1. Ca₂ZrMnO₆ (Fm3̄m), at the lattice parameters of Sr₂ZrMnO₆: PBEsol+DMFT largest persistent d-electron local moment in the paramagnet 2.937 Bohr magnetons, largest unscreened (instantaneous) d-shell local moment 3.138 Bohr magnetons
2. MoVSi (P4/nmm): PBEsol+SOC DOS within ~0.2 eV of EF 0.679 states/eV per atom
3. Mn₄Pd₄Ge (I4/mmm): r2SCAN (remark: not the ground state) magnetization M 1.93 μ_B/atom
4. VBiO₅ (C2/c), +1.5% (001) biaxial strain, out-of-plane dimension fixed: HSE06 theoretical band gap 2.13 eV
5. FePtCu₂ (P4mm): r2SCAN+SOC DOS within ~0.2 eV of EF 0.496 states/eV per atom, maximum site-projected spin moment 3.133 Bohr magnetons, maximum on-site orbital magnetic moment (absolute value) 0.064 Bohr magnetons
6. Ba₄PTe₂I (I4/mmm): PBEsol single-crystal elastic constant C13 10.69 GPa, single-crystal elastic constant C33 62.15 GPa, single-crystal elastic constant C44 10.47 GPa, VRH Poisson's ratio 0.270, longitudinal sound velocity vl (polycrystalline) 3.257 km s⁻¹, transverse elastic wave velocity in the polycrystal 1.829 km s⁻¹
7. Y4SbS3 (I4/mmm): HSE06 ΔEf -1.93 eV/atom
8. TiPtAl2 (Fm-3m): PBEsol+SOC theoretical band gap 0.00 eV
9. Ta₃NbRh₄ (I4/mmm): PBEsol lowest Γ-point phonon frequency excluding acoustic modes (imaginary reported as negative) 73.61 cm⁻¹
10. Cd₂Hg₃STe₄ (Cm), uniaxial [010] strain of -2.4%: mBJ theoretical band gap 0.39 eV
11. chalcopyrite zinc silicon diphosphide, (001) plane strained biaxially by +1.5%: PBEsol on HSE06 bands + spin-orbit coupling spherically averaged electron mobility μn (300 K) 559.9 cm²/(V s), μn (∥ strain plane, avg., 300 K) 718.1 cm²/(V s), μe at 300 K (⊥ strained plane) 243.5 cm²/(V s), average hole mobility in the strained plane at 300 K 478.8 cm²/(V s) [observed: unstrained ZnSiP2 (I-42d): hole mobility = 25 cm²/(V s) (295 K); unstrained ZnSiP2 (chalcopyrite, I-42d): electron mobility = 100 cm²/(V s)]
12. BaMgPd₂ (R3̄m): HSE06 ΔEf -0.71 eV/atom
13. Sn₂S₃Te (P3̄m1), (0001) plane strained biaxially by +0.5%: rVV10 lowest Γ-point phonon frequency excluding acoustic modes (imaginary reported as negative) 54.31 cm⁻¹
14. Ta₂TiFe₃Co₃Si₃ (Imm2): rVV10 (remark: doubtful: it includes the strain energy of another functional's geometry) mixing energy relative to TiFeCoSi and TaFeCoSi in the F4̄3m structure 2.373 meV atom⁻¹
15. CrCo₃Ni (Cm): MEAM (force field) compression modulus 195 GPa
16. pyrite-type cobalt phosphosulphide: r2SCAN theoretical density 5.132 g/cm³, ⟨dNN⟩ 2.183 Å, cell length a 5.404 Å, avg. distance from S to its 4 NNs 2.241 Å [observed: CoPS (pyrite-type derivative): density = 5.08 g/cm³ (298 K, tetragonal, X-ray density)]
17. Tl₂PBi (I4̄2d): PET-OMAD-S (machine-learned potential) average volume per atom 32.9 Å^3/atom
18. ReB2-type ruthenium diboride, uniaxially strained by +2% along [0001], zero transverse strain: r2SCAN E_strained − E_unstrained 9.190 meV atom⁻¹, σ (uniaxial, tension positive) 16.26 GPa
19. AgAlSnTe₄ (I4̄): PBEsol Debye temperature derived from elastic moduli 170.1 K
20. fcc iridium (Fm3̄m), uniaxial [111] strain of -0.75%: PBEsol ρ0λ within the basal plane 3.667 10⁻¹⁶ Ω m², ρλ along the c-axis 3.761 10⁻¹⁶ Ω m², E_strained − E_unstrained 1.611 meV atom⁻¹, σ (uniaxial, tension positive) -5.020 GPa
21. CaLaPdZn (F4̄3m): r2SCAN theoretical density 6.019 g/cm³, ⟨dNN⟩ 3.156 Å, cell length a 7.288 Å, average distance from the Zn site to its 8 nearest neighbors 3.156 Å
22. WFe2Ni (P4/mmm), at 7.5 GPa: EAM (force field) (remark: doubtful: it relaxed to a cell whose proportions differ from the given one's by over 8%; without LO-TO splitting) ω_max(Γ) 332 cm⁻¹
23. AgInCl₄ (I4̄): r2SCAN ΔEf -1.08 eV/atom
24. Y₂Ru₃Cu (R3̄m): LDA average volume per atom 16.4 Å^3/atom